First-principles data

formula  space group  case  functional  result  measured
Sr$_4$Sn$_4$O$_{11}$ (strontium tin oxide)  P1  -  G0W0 with spin-orbit coupling  computed energy gap 2.49 eV  -
Y5Si3  P63/mcm  dilute Ni solute  DFT (r2SCAN)  E$_{sol}$(Ni_Si) -0.14 eV; solution energy of Ni on the Si site at saturation 0.64 eV; ΔV per Ni-for-Si substitution -3.4 Å3; Ni–vacancy binding energy for Ni on the Si site 0.09 eV  -
NdRh2Ge2  I4/mmm  -  DFT (r2SCAN)  E$_{form}$ -0.97 eV atom⁻¹  -
LaTaN$_3$ (lanthanum tantalum nitride)  Imma  (001) surface  DFT (r2SCAN)  γ$_{surf}$ 0.35 J/m^2  -
A15 Nb3Al  Pm-3n  no spin  DFT (r2SCAN)  E$_{form}$ -0.23 eV atom⁻¹  Nb3Al (Pm-3n): formation enthalpy -77 kJ/mol (powder, 298 K, Knudsen effusion vapour pressure)
intermetallic Mg$_3$Zn$_3$Ga$_8$  Immm  (101) surface  DFT (r2SCAN)  γ$_{surf}$ 0.73 J/m^2  -
Y$_3$MoO$_6$ (yttrium molybdenum oxide)  R$\bar{3}$  (11$\bar{2}$3) surface  DFT (r2SCAN)  valence band maximum below the vacuum level 3.39 eV  -
Ta2GeB  P63/mmc  -  DFT (r2SCAN)  rigidity modulus 84 GPa; tensile modulus 221 GPa  -